Computed values

We ran HSE06+D3(BJ) on BiPTe$_2$I$_2$ (Pm) and found that its computed band gap E$_g$ is 1.09 eV. In experiments on LaRhAl4Si2 (P4/mmm), the Debye temperature is 391 K (calorimetric, T^3 term of the heat capacity below 7 K). When LaRhAl$_4$Si$_2$ (P4/mmm) is calculated with PET-OMat-S (machine-learned potential), the elastic constant C$_{44}$ is 62.49 GPa, the polycrystalline Poisson's ratio ν (Hill average) is 0.284, the aggregate compressional wave velocity V$_P$ is 5.909 km/s, the shear sound speed (polycrystalline) is 3.243 km/s and the θ$_D$^el is 407.5 K. When BN (hexagonal layered, P63/mmc) is measured, the smallest direct gap is 6.36 eV (film, 300 K, photocurrent excitation spectroscopy). When r-boron nitride is calculated with OFR2, the computed smallest valence-to-conduction band gap at the same k-point is 4.811 eV. We ran r²SCAN on Nb$_4$B$_2$SnTe (P-6m2) and found that its formation energy is -0.51 eV/atom. When Zr$_2$Mo (P-3m1) (using the Ta$_2$Mo cell parameters) is calculated with GGA-PBEsol, the D(E) averaged from about 0.2 eV below to about 0.2 eV above E$_F$ is 1.275 states/eV per atom, the intraband plasma frequency ω$_p$ (isotropic average) is 5.817 eV, the free-carrier plasma energy in the ab plane is 5.860 eV, the intraband plasma frequency ω$_p$ (E ∥ c) is 5.731 eV, the bulk resistivity × MFP, directional mean is 6.542 10⁻¹⁶ Ω m² and the resistivity–mean free path product in the basal plane is 6.377 10⁻¹⁶ Ω m². When Al$_3$P$_2$As (P-4m2) is calculated with SCAN+rVV10, the formation energy is -0.68 eV/atom. We ran HSE on Mg2Hg2S3Se (P3m1) (on the lattice of Mg2Cd2S3Se) and found that its computed band gap E$_g$ is 1.18 eV. When K$_2$ScTlI$_6$ (R3) is calculated with HSE, the computed smallest valence-to-conduction band gap at the same k-point is 3.413 eV.